First-principles data

## AgRbO2 [C2/c], substitutional phosphorus impurity at the oxygen site, 1 in 16
HSE results
substitution energy: 2.31 eV

## ScTiNi [P-62m]
BEEF-vdW results
electronic density of states near the Fermi level (within about 0.4 eV): 0.981 states/eV per atom

## AgTi2Zr3 [P4/mmm], (110) slab, 6.5 Å film
WC results
remark: doubtful
electronic density of states near the Fermi level (within about 0.2 eV): 1.543 states/eV per atom

## FeSr2O3Br [P4/nmm], two-dimensional crystal, 1 layer
r2SCAN+D3(BJ) results
mean nearest-neighbour distance: 2.271 Å
thickness between the outermost atoms: 12.72 Å
lattice parameter along the a axis: 3.927 Å

## SnPtBaGe2 [I4mm], substitutional silver impurity at the platinum site, 1 in 5
HISS results
electronic density of states near the Fermi level (within about 0.4 eV): 0.282 states/eV per atom

## HfCuGe2 [P4/nmm], (100) surface, 7.5 Å film
DFT-LDA results
remark: doubtful: it includes the strain energy of another functional's geometry
surface energy σ: 1.96 J/m^2

## CuAu [Pmma], substitutional palladium impurity at the gold site, 1 in 16
r²SCAN results
lattice parameter along the a axis: 4.501 Å
b-axis lattice constant: 2.802 Å
c lattice constant: 4.582 Å
average distance from the dopant site to its 12 nearest neighbors: 2.727 Å
change in average atomic volume: -0.600 %

## Au2Sc2Mg [P4/mbm], (100) slab, 19.1 Å film
MS-B86bl results
remark: doubtful: it includes the strain energy of another functional's geometry
surface energy σ: 1.48 J/m^2

## ScSrSb [P4/nmm], neutral scandium-on-antimony antisite, 24-atom cell
GGA-PBEsol results
electronic density of states near the Fermi level (within about 0.4 eV): 1.233 states/eV per atom

## In3Pd12Sb [P4/mmm], neutral antimony-on-indium antisite (site 1 of 2), 32-atom cell
optPBE-vdW results
electronic density of states near the Fermi level (within about 0.4 eV): 0.558 states/eV per atom

## Bi2O2Se [C2/c]
MACE-MPA-0 (machine-learned potential) results
atomic volume: 20.5 A^3/atom
experiment: Bi2O2Se (I4/mmm): volume = 18.49 Å³/atom (diffraction)

## InCaN [P4/nmm]
PET-OMAD-S (machine-learned potential) results
atomic volume: 17.9 A^3/atom

## AmCl3 [P63/m], (0001) slab, 6.2 Å film
HSE results
highest spin moment of any atom: 6.059 μ_B

## InLaO [P4/nmm], (100) slab, 10.1 Å film
BLYP results
work function Φ: 2.01 eV

## Al2Tl4Mg3 [C2/m]
r²SCAN results
atomic volume: 23.6 A^3/atom

## Rh3Cr [Pm-3m], substitutional molybdenum impurity at the chromium site, 1 in 8
DFT-LDA results
electronic density of states near the Fermi level (within about 0.4 eV): 1.062 states/eV per atom
spin polarisation near the Fermi level: 32.69 %
net magnetic moment of the simulation cell (spin only): 8.745 μ_B
highest spin moment of any atom: 1.716 μ_B

## NiPt2Co [R-3m], (11-20) slab, 5.3 Å film
HSE results
net spin moment: 0.99 μB/atom

## SnZnO3 [Pnc2]
DFT-LDA results
hole conductivity effective mass (directional harmonic mean): 1.591 m_e

## In5Sr [P6/mmm]
PET-OMAD-S (machine-learned potential) results
atomic volume: 26.5 A^3/atom

## 2H-VSe2, two-dimensional crystal, 1 layer
HSE03 results
remark: doubtful: this k-mesh is coarse for a metal
electron affinity χ: 5.42 eV

## Ti4SrO8 [R-3m], substitutional manganese impurity at the titanium site (site 1 of 2), 1 in 8
HSE results
remark: doubtful: the cells may be in different spin or electronic states, so their differences needn't come from the stated change
electronic density of states near the Fermi level (within about 0.4 eV): 0.065 states/eV per atom
net magnetic moment of the simulation cell (spin only): 6.999 μ_B

## Zn4RuSc2 [P4/nmm], (100) slab, 16.7 Å film
HSE results
work function Φ: 3.97 eV

## L12 Rh3Ta, (111) slab, 11.1 Å film
GGA-PBEsol results
electronic density of states near the Fermi level (within about 0.2 eV): 0.824 states/eV per atom

## Ga2CoTi [Cmcm], (001) slab, 12.3 Å film
DFT-LDA results
electronic density of states near the Fermi level (within about 0.2 eV): 0.498 states/eV per atom